With r2SCAN, we obtain for a sheet of NbWTe4 a work function of 5.08 eV.

With rMS-RPBEl, we obtain for a neutral missing scandium atom in ScRuGa (P-62m) (27 atoms/cell) a density of states within about 0.4 eV of the Fermi level of 0.550 states/eV per atom.

With r²SCAN+D3(BJ), we obtain for Ti2VS4Te2 (C2/m) a mean distance from Ti to its 3 nearest neighbours of 2.320 Å.

With PBEsol, we obtain for elpasolite Cs2NaFeCl6 a volume of 27.0 Å³ per atom. When Cs2NaFeCl6 (Fm-3m) is measured, the volume is 27.64 Å³/atom (300 K, diffraction).

With PBEsol, we obtain for a (100)-oriented BaAu2ZnIn surface (I-4m2) (9.0 Å thick) a work function of 3.36 eV.

Calculations on P substituting for Te in K2Li2SeTe (P4mm) (1 in 4) with HSE06 yield a theoretical widest gap near the Fermi level of 2.358 eV, a theoretical gap between filled and empty levels of 0.000 eV, a net spin moment of the cell of 1 μB and a largest spin moment on one atom of 0.319 μB.

With PBEsol, we obtain for a (10-10)-oriented Ba2MgSn6 surface (P-3m1) (18.0 Å thick) a work function of 2.96 eV.

Calculations on a neutral missing silver atom in Sc4AgGa2Al (R-3m) (32-atom cell, chemical potentials of the pure elements) with PET-OMAD-S (machine-learned potential) yield a formation energy of 0.96 eV.

Calculations on monoclinic Nb6C5 (C2/m) with r2SCAN yield a lattice constant a of 5.491 Å, a lattice constant b of 9.490 Å and a lattice constant c of 5.479 Å. Experimentally, it has a = 5.447, b = 9.435, c = 5.447 Å (diffraction, on the paper's own axes).

Calculations on a (001)-oriented BaSiO3 surface (P2_12_12_1) (18.7 Å thick) with rigid-ion Morse (force field) yield a surface energy of 0.53 J/m².

With SevenNet-l3i5 (machine-learned potential), we obtain for Ba2AgO4 (I4/mmm) a lowest optical phonon at the zone centre (negative if imaginary) of 66.30 cm⁻¹.

Calculations on a neutral missing gallium atom (next to 2 Ni) in CaNiGa4 (Pmma) (24-atom cell, chemical potentials of the pure elements) with HSE06 (remark: doubtful: it includes the strain energy of another functional's geometry) yield a formation energy of 0.50 eV.

Calculations on a substitutional cobalt impurity at the germanium site in Y2GeO5 (C2/c) (1 in every 4 substituted) with r²SCAN+rVV10 yield a net spin moment of the cell of 5 μB and a largest spin moment on one atom of 3.063 μB.

Calculations on Zr3Pd2Pt2As4 (Fmm2) with PBEsol yield a hole mass (harmonic mean over directions) of 0.501 m_e and an energy of mixing from Zr3Pt4As4 and Zr3Pd4As4 in the I-42m structure of 0.331 meV/atom.

With r2SCAN, we obtain for a neutral missing gadolinium atom in Ruddlesden-Popper SrGd2Al2O7 (48-atom cell, chemical potentials of the pure elements) a formation energy of 13.02 eV.

With r²SCAN+rVV10, we obtain for a neutral nitrogen interstitial in VCr2AlB4 (Pmmm) (32-atom cell, chemical potentials of the pure elements) a formation energy of 0.22 eV.

Calculations on a (110)-oriented TiMnPtAl surface (F-43m) (4.2 Å thick) with r²SCAN+rVV10 (remark: doubtful) yield a largest spin moment on one atom of 3.764 μB.

Calculations on a neutral Rh-on-Zn antisite (next to 12 Zn) in RhZn7 (Fm-3m) (32-atom cell) with LDA yield a density of states within about 0.4 eV of the Fermi level of 0.372 states/eV per atom.

Calculations on Os substituting for Fe in Hf4FePt (P4/mcc) (1 in 4) with MACE-MPA-0 (machine-learned potential) yield a substitution energy of -0.42 eV.

With LDA, we obtain for PdFeCl4 (I-4) a largest spin moment on one atom of 3.454 μB.

Calculations on the (100) surface of EuCuOSe (P4/nmm) (3.9 Å film) with r2SCAN yield a density of states within about 0.2 eV of the Fermi level of 0.651 states/eV per atom, a spin polarisation near the Fermi level of 87.22 % and a largest spin moment on one atom of 6.250 μB.

Calculations on Sr2BiSbO2Te3 (Cm) with r2SCAN yield an energy of mixing from Sr2Bi2O2Te3 and Sr2Sb2O2Te3 in the C2/m structure of -0.373 meV/atom.

With HSE06, we obtain for a (10-10)-oriented Rb2MnHgCl6 surface (R-3) (8.4 Å thick) (remark: not the ground state) a mean distance to the nearest neighbour of 2.575 Å, a distance between the film's outermost nuclei of 7.759 Å and a shortest distance between two atoms of 2.306 Å.

With r2SCAN, we obtain for a (100)-oriented Ba2Cu3O5 surface (Cmmm) (7.9 Å thick) a surface energy of 0.72 J/m².

With HLE17, we obtain for platinum on a lattice site (12-fold site) in A15 W (1 in every 32 substituted) a density of states within about 0.4 eV of the Fermi level of 0.567 states/eV per atom.

Calculations on LiBaBiI6 (P312) with PBEsol yield a bulk modulus of 18 GPa.

With MACE-MPA-0 (machine-learned potential), we obtain for CoNiAgSb4 (C2/m) a bulk modulus of 78 GPa.

With PBEsol, we obtain for a (010)-oriented LuPtAl surface (Pnma) (8.7 Å thick) a surface energy of 1.72 J/m².

Calculations on a substitutional chlorine impurity at the sulfur site (site 1 of 2) in SnC2N2S2 (P-1) (1 in every 8 substituted) with r²SCAN+rVV10 yield a theoretical widest gap near the Fermi level of 1.468 eV and a theoretical gap between filled and empty levels of 1.171 eV. In the lab, undoped SnC2N2S2 (P-1) shows an optical gap of 3.37 eV (powder, diffuse reflectance).

With PET-OMat-S (machine-learned potential), we obtain for Ti8Fe6IrRh (I4/mmm) a formation energy of -0.52 eV per atom.

Calculations on CoRe2O8 (P-3) with PBEsol+DMFT yield a largest lasting moment of a d shell in the paramagnet of 2.778 μB and a largest instantaneous moment of a d shell of 2.833 μB.

With r²SCAN+D3(BJ)-ATM, we obtain for Nb substituting for W (site 1 of 2) in W3O8 (P2/c) (1 in 12) a substitution energy of -2.54 eV.